When unstrained Fe2As (P4/nmm) is measured, the volume is 13.10 Å³/atom (diffraction). We ran PBE on tetragonal Fe2As in P4/nmm (+1.5% biaxial strain in the (001) plane) and found that its volume per atom is 13 Å³ per atom.